First-principles data

| Crystal | Symmetry | Case | Method | Result | observed |
|---|---|---|---|---|---|
| CdTe2 | Pa-3 | temperature: 300 | r²SCAN+rVV10 | lattice thermal conductivity in its best direction at 300 K by the Boltzmann equation in r2SCAN 0.78 W/(m K); mean lattice thermal conductivity with one isotope of each element at 300 K by the Boltzmann equation in r2SCAN 0.79 W/(m K); share of the heat-carrying phonons' scattering that is by four-phonon collisions at 300 K by the Boltzmann equation in r2SCAN 13.1 %; free path beyond which half of the heat is carried at 300 K by the Boltzmann equation in r2SCAN 16.7 nm; lattice thermal conductivity along a at 300 K by the Boltzmann equation in r2SCAN 0.78 W/(m K); lattice thermal conductivity along b at 300 K by the Boltzmann equation in r2SCAN 0.78 W/(m K) | - |
| cubic Sr3LaO4(110) slab | Pm-3m, No. 221 | - | GGA-PBEsol | surface energy 0.84 J/m2 | - |
| rhombohedral YGe2Si6O | R-3m, No. 166 | - | r²SCAN | density 3.54 g/cm³; energy above competing phases 0 meV/atom; cohesive energy 4.99 eV/atom | - |
| orthorhombic MgSb | Pbca, No. 61 | - | HSE | calculated band gap 1.32 eV | - |
| orthorhombic SbAsTe3 | Pnma, No. 62 | - | HSE | calculated least direct gap 0.91 eV | - |
| tetragonal Lu2CrSbO7 | P4122, No. 91 | - | r²SCAN+U | volume 11.7 Å³/atom | - |
| Sc3Zr5Ti | P-62m | - | r²SCAN | volume 22.5 Å³/atom | - |
| rhombohedral CaGa2N2 | R-3m, No. 166 | - | r²SCAN | formation energy -0.76 eV/atom | - |
| monoclinic ZrTiO4 | Pc, No. 7 | - | HSE | calculated band gap 4.59 eV | ZrTiO4 (alloy, Pbcn): band gap 3.65 eV (diffuse reflectance at room temperature) |
| tetragonal Sr3RuO5 | P4/mbm, No. 127 | double counting: following, bands: r2scan, kelvin: 600, wavelength: 633 | r²SCAN+DMFT at 600 K with no U on the anions | paramagnet's gap in DMFT's optics 0.0 eV; reflectance at 633 nm by DMFT 13 %; absorption coefficient at 633 nm by DMFT 4.9 per μm; weight of the conductivity under 0.5 eV by DMFT, as a share of the bands' 75 %; solar absorptance of a metal's flat surface by DMFT 75 %; daylight transmittance of a 10 nm film by DMFT 81 % | - |
| orthorhombic SbSe | Cmce, No. 64 | temperature: 600, bands: hse06, carriers: electrons, doping: 19 | AMSET without the carriers' screening of phonons (r²SCAN's bands fitted to HSE06's, with spin-orbit coupling) | share of polar phonons in the pure crystal's scattering of electrons at 600 K 93 %; rate at which polar phonons scatter electrons in the pure crystal at 600 K 126.9 per ps; conductivity with 10¹⁹ electrons per cm³ at 600 K by AMSET 68 S/cm; Seebeck coefficient with 10¹⁹ electrons per cm³ at 600 K by AMSET -319 μV/K | - |
| rhombohedral K3NaCa(CN2)3 | R-3m, No. 166 | - | HSE | calculated least direct gap 5.00 eV | - |